Simulation summary

HLE16 predicts that the (100) face of potassium tin tribromide (#63) (t_film = 4.3 Å) has a theoretical VBM–CBM gap of 3.24 eV.

HSE06 hybrid DFT predicts that the (100) surface of MgCd2S3 (Cmc21) (18.4 Å film) has a theoretical VBM–CBM gap of 3.10 eV.

DFT-LDA predicts that ZrPd3 (#139) has a theoretical VBM–CBM gap of 0.00 eV.

PBEsol+SOC predicts that the (0001) surface of Au2Cu3 (R-3m) (14.3 Å film) has a theoretical VBM–CBM gap of 0.00 eV.

PBEsol+SOC gives Fe5PtPdNi3 (#99) a theoretical VBM–CBM gap of 0.00 eV.

HSE06 hybrid DFT predicts that V2NbGa2 (#127) has a theoretical VBM–CBM gap of 0.00 eV.

HSE06+D3(BJ) predicts that a sheet of Zr3VTe8 (R-3m) (1 layer) has a theoretical VBM–CBM gap of 0.00 eV.

BLYP predicts that Na2LiNb3Rh3In3 (Imm2) has a theoretical VBM–CBM gap of 0.47 eV.

DFT (PBEsol) predicts that a thin film exposing the (0001) face of CrCo3 (approx. thickness 8 Å, Ni instead of the outermost Co) (remark: doubtful) has a theoretical VBM–CBM gap of 0.00 eV.

r2SCAN meta-GGA predicts that MgS (P42/mnm) has a theoretical VBM–CBM gap of 4.08 eV.

HSE12 predicts that Ba6NiCu (#163) has a theoretical VBM–CBM gap of 0.00 eV.

DFT (PBEsol) gives the (10-10) surface of BaO (P63/mmc) (11.7 Å film) a theoretical VBM–CBM gap of 1.73 eV. Experiment gives bulk BaO (rocksalt, Fm-3m) a band gap of 4.0 eV.

HSE06 hybrid DFT gives Cs2Sn2Bi2I3Br9 (#1) a theoretical VBM–CBM gap of 3.08 eV.

HSE12s gives the (010) face of yttrium monocarbide (#12) (t_film = 5.2 Å) a theoretical VBM–CBM gap of 0.00 eV.

DFT (PBEsol) gives LaAuS2 (#12) a theoretical VBM–CBM gap of 1.36 eV.

HSE06 hybrid DFT gives the (010) surface of Cu2GeS3 (Imm2) (22.1 Å film) a theoretical VBM–CBM gap of 0.69 eV. When bulk Cu2GeS3 (Cc) is measured, the band gap is 1.59 eV (exciton photoluminescence).

DFT-LDA predicts that W2S3Se (R3m) has a theoretical VBM–CBM gap of 0.85 eV.

HSE06 hybrid DFT gives ScAu8Ga2 (C2/m) a theoretical VBM–CBM gap of 0.00 eV.

mBEEF predicts that RhZn2Al6 (#189) has a theoretical VBM–CBM gap of 0.00 eV.

HISS gives the (11-20) face of CuSiAsS (#160) (t_film = 3.8 Å) a theoretical VBM–CBM gap of 2.28 eV.

PBE0 gives Sn2SiS4 (#8) (remark: doubtful: the cells may differ in a second way, such as a distortion that only some of them made, so their differences needn't come from the stated change) a theoretical VBM–CBM gap of 3.09 eV. When Sn2SiS4 (monoclinic, P21/c) is measured, the band gap is 2.0 eV.

r2SCAN+SOC gives Nb2CN (#194) a theoretical VBM–CBM gap of 0.00 eV.

HSE06 hybrid DFT predicts that the (110) face of RhCu (#141) (t_film = 11.7 Å) has a theoretical VBM–CBM gap of 0.00 eV.

vdW-DF2 predicts that the (110) face of WRhPt (#107) (t_film = 9.7 Å) has a theoretical VBM–CBM gap of 0.00 eV.

HSE06@PBE gives a nanosheet of BiSbSe3 a theoretical VBM–CBM gap of 1.13 eV.

r2SCAN meta-GGA gives the (010) face of lithium orthoantimonate (#13) (t_film = 12.2 Å) a theoretical VBM–CBM gap of 2.27 eV.

MS1 gives Sr4Au2N (I4/mmm) a theoretical VBM–CBM gap of 0.00 eV.

HISS gives a sheet of LuSbI6 (C2) (2 layers) a theoretical VBM–CBM gap of 3.52 eV.

HSE06 hybrid DFT gives the (110) face of ZrAg4 (#87) (t_film = 9.2 Å) a theoretical VBM–CBM gap of 0.00 eV.

HLE17 gives the (0001) face of Zn4Al3 (#176) (t_film = 6.9 Å) a theoretical VBM–CBM gap of 0.00 eV.

r2SCAN+SOC predicts that the (11-20) face of ZrAuCu (#187) (t_film = 13.4 Å) has a theoretical VBM–CBM gap of 0.00 eV.

HSE12s predicts that a (110) film of Sn3AsTe2 (about 12 Å thick (on the ordered crystal's own axes), with Ti for the outermost Sn) has a theoretical VBM–CBM gap of 0.00 eV.